| Compound | Symmetry | Case | Functional | Remark | Result | lab value |
|---|---|---|---|---|---|---|
| calcium metagermanate (CaGeO3) | #63 | - | PET-MAD-S 1.6 (machine-learned potential) | - | cell volume per atom 10.4 A^3/atom | CaGeO3 (Pnma): volume = 10.32 Å³/atom (diffraction) |
| coesite (SiO2) | C2/c | -0.5% biaxial strain in the (010) plane | Vashishta (force field) | - | cell volume per atom 11.7 A^3/atom | unstrained SiO2 (C2/c): volume = 11.38 Å³/atom (diffraction) |
| AlB2-type chromium diboride | - | +2.25% equibiaxial strain in (11-20) | DFT-r2SCAN | - | lowest Γ-point phonon frequency excluding acoustic modes (imaginary reported as negative) 386.6 cm^-1 | - |
| stolzite (lead(II) tungstate) | - | initial space group C2/c | DFT-HSE06 | - | theoretical bandgap energy 4.43 eV | band gap = 4.7 eV (thermoluminescence and photocurrent) |
| In4GaAs5 | #82 | - | PET-OMat-S (machine-learned potential) | - | ΔHf -0.25 eV/atom | - |
| AuAsSe | #8 | same cell size and shape as AuAsTe | r2SCAN+D3(BJ) | - | N(E) within ~0.2 eV of EF 0.230 states/eV per atom | - |
| MgCa3O4 | #65 | - | DFT-PBEsol | - | ΔHf -2.93 eV/atom | - |
| cesium dititanate (Cs2Ti2O5) | #12 | - | WC | doubtful | average electron effective mass 3.55 mₑ | - |
| Ca3MoO6 | #12 | - | DFT-PBEsol | - | cell volume per atom 12.9 A^3/atom | - |
| In3AlAs2Sb2 | Pmm2 | +1% uniaxial strain along [010] | PET-OMAD-S (machine-learned potential) | without LO-TO splitting | top zone-centre optical mode 315 cm^-1 | - |
| Na2SrAsF | #123 | - | PET-MAD-S 1.6 (machine-learned potential) | - | lowest Γ-point phonon frequency excluding acoustic modes (imaginary reported as negative) 62.25 cm^-1 | - |
| TiCuZnAl | #47 | - | BLYP | - | cell volume per atom 15.3 A^3/atom | - |
| Sc2PdAu3 | #99 | - | DFT-r2SCAN | - | density ρ 12.13 g/cc; nearest-neighbor distance averaged over all atoms 2.840 Å; lattice parameter a 3.513 Å; c 8.728 Å; average of the 10 shortest interatomic distances from the Sc site 2.878 Å | - |
| CoAuSn4 | #123 | - | DFT-r2SCAN | - | ρ0λ along c 14.00 10⁻¹⁶ Ω m² | - |
| LaO2 | #139 | same cell size and shape as LaN2 | DFT (LDA) | - | N(E) within ~0.2 eV of EF 0.276 states/eV per atom; average electron speed at the Fermi level 7.356 10⁵ m/s | - |
| LiCu3 | Pm-3m | +3.6% shear strain between [110] and [001] | DFT-HSE06 | doubtful | N(E) within ~0.2 eV of EF 0.305 states/eV per atom; average electron speed at the Fermi level 9.085 10⁵ m/s | - |
| Sc6NiRu2Ir3 | C2/m | - | MACE-MPA-0 (machine-learned potential) | - | ΔHf -0.81 eV/atom | - |
| LiBTiO4 | I-4 | - | PET-OMat-S (machine-learned potential) | - | bulk modulus B0 64 GPa | - |
| MoSi5Sn6 | #156 | - | MACE-MPA-0 (machine-learned potential) | - | ΔHf 0.37 eV/atom | - |
| MgHg3O4 | #215 | - | GAM | without LO-TO splitting | top zone-centre optical mode 455 cm^-1 | - |
| wurtzite aluminium nitride | - | -1.5% equibiaxial strain in (11-20) | DFT (LDA) | - | theoretical bandgap energy 4.50 eV | unstrained AlN (P63mc): band gap = 6.19 eV (7 K) |
| Zn2CdSe3 | #24 | - | PET-OMat-S (machine-learned potential) | - | cell volume per atom 22.9 A^3/atom | - |
| Mg4Sn3GeSb8 | P1 | - | r2SCAN+SOC | doubtful: it includes the strain energy of another functional's geometry | ΔHf -0.19 eV/atom | - |
| Ti3Bi2 | R-3m | - | PET-OMat-S (machine-learned potential) | without LO-TO splitting | top zone-centre optical mode 226 cm^-1 | - |